First-principles data

1. Ti2ZrMoSi4 (space group Pmmm, no. 47), lattice fixed to that of HfZrTi2Si4: GGA-PBE theoretical electronic band gap 0.00 eV
2. lutetium niobate (LuNbO4) (space group P2/c, no. 13): rev-vdW-DF2 theoretical electronic band gap 3.33 eV
3. GaAlAsSb (space group Pmm2): HSEsol (remark: doubtful: the step to a band edge, which was taken from another method's bands, may not hold here) theoretical electronic band gap 0.78 eV
4. Sn3MoS8 (space group R-3m, no. 166), under biaxial strain of +2.4% in the (0001) plane, other dimensions fixed: PW91 theoretical electronic band gap 0.00 eV
5. wurtzite gallium phosphide (space group P6_3mc, no. 186), (10-10) plane strained biaxially by +1.6%: PBE0@PBE theoretical electronic band gap 2.60 eV; vs measured: GaP (P63mc): band gap = 2.19 eV (nanostructure, film, 10 K, photoluminescence excitation)
6. half-Heusler PtZrGe, lattice fixed to that of TiPtGe: B3LYP theoretical electronic band gap 2.42 eV
7. lutetium (Lu) (space group P6_3/mmc, no. 194), under biaxial strain of +3% in the (0001) plane, other dimensions fixed: GGA-PBEsol theoretical electronic band gap 0.00 eV; vs measured: unstrained Lu (P63/mmc): band gap = 0 eV (a metal, no gap)
8. dihafnium nitride (Hf2N) (space group P4_2/mnm, no. 136), (001) plane strained biaxially by +1%: GGA-PBEsol theoretical electronic band gap 0.00 eV
9. In3AlSc2N6 (space group C2/m, no. 12), +3.38% shear, axes [100] and [010]: HSE theoretical electronic band gap 2.99 eV
10. alpha-Ti3C2Si, (0001) plane strained biaxially by +1.6%: GGA-PBEsol theoretical electronic band gap 0.00 eV; vs measured: unstrained Ti3C2Si (P63/mmc): band gap = 0 eV (a metal, no gap)
11. Si4Ge3C (space group P-43m, no. 215), [111] axis strained uniaxially by +3%: GGA-PBEsol theoretical electronic band gap 0.00 eV
12. AlGa4Sb5 (space group I-4m2, no. 119): GGA-PBE theoretical electronic band gap 0.00 eV; vs measured: Al0.2Ga0.8Sb (alloy, F-43m): band gap = 0.94 eV (300 K, cast ingot, p-type 8.6e17 to 2.8e18 cm-3, optical)
13. gallium selenide (GaSe), sheet: HSE03 theoretical electronic band gap 2.50 eV
14. hcp cobalt (space group P6_3/mmc, no. 194), 5 GPa: r²SCAN theoretical electronic band gap 0.00 eV; vs measured: Co (P63/mmc) at ambient pressure: band gap = 0 eV (a metal, no gap)
15. tin disulfide (SnS2) (space group I4/m, no. 87), [001] axis strained uniaxially by +1.5%: HSE06@PBE theoretical electronic band gap 1.02 eV; vs measured: unstrained SnS2 (2H polytype, hexagonal layered, P-3m1): band gap = 2.25 eV (single crystal, 300 K, FTIR optical absorption)
16. Al5NP4 (space group R3m, no. 160), lattice fixed to that of Ga5NP4: GGA-PBE theoretical electronic band gap 0.57 eV
17. Sn2Pb4S4TeSe (space group Amm2, no. 38), (001) plane strained biaxially by -0.5%: GGA-PBE theoretical electronic band gap 0.81 eV
18. Li4PCl (space group R-3m, no. 166), (0001) plane strained biaxially by +1%: GGA-PBEsol theoretical electronic band gap 0.64 eV
19. monoclinic MnSb2S4: HSEsol theoretical electronic band gap 1.59 eV; vs measured: MnSb2S4 (phase not stated): band gap = 1.0 eV (600 to 750 K, thermal gap, electrical conductivity)
20. Cd2HgZn3Te6 (space group P3m1), P3m1 order with 30% unlike pairs: HSE06@PBE theoretical electronic band gap 1.16 eV
21. SnMgGe2Sb4 (space group Cm, no. 8), [010] axis strained uniaxially by -1.5%: LDA theoretical electronic band gap 0.00 eV
22. tin dioxide (SnO2) (space group P6_3mc, no. 186): PBE0@PBE theoretical electronic band gap 3.85 eV; vs measured: SnO2 (phase not stated): band gap = 3.6 eV (macroscopic bulk)
23. Al4SbPAs2 (space group Pm), -3% biaxial strain in the (001) plane, other dimensions held: HSE06@PBE theoretical electronic band gap 0.88 eV
24. SnNiCuIn (space group Pmm2, no. 25), lattice fixed to that of AgCuNiSn: GGA-PBE theoretical electronic band gap 0.00 eV
25. Mo3WS8 (space group P-6m2, no. 187), (0001) plane strained biaxially by -2.4%: rVV10 theoretical electronic band gap 0.91 eV
26. cesium lead iodide dibromide (CsPbIBr2) (space group P4/mmm, no. 123): LDA theoretical electronic band gap 0.96 eV
27. Y2InGaO6 (space group P-6m2), +1.2% shear strain between [11-20] and [0001]: r²SCAN theoretical electronic band gap 2.66 eV
28. YAl2BO6 (space group R32): GGA-PBEsol theoretical electronic band gap 3.23 eV
29. hcp vanadium: PBEsol+SOC theoretical electronic band gap 0.00 eV; vs measured: V (phase not stated): band gap = 0 eV (metallic, no gap)
30. Al2ZnP2I2 (space group R3m, no. 160): r²SCAN theoretical electronic band gap 0.00 eV
31. Pb7S4Se3 (space group R-3m, no. 166), R-3m atomic arrangement with 29% mixed pairs: HSE theoretical electronic band gap 0.71 eV
32. cubic strontium titanate (space group Pm-3m, no. 221): GW (G₀W₀@LDA) theoretical electronic band gap 3.27 eV; vs measured: band gap = 3.2 eV (bulk)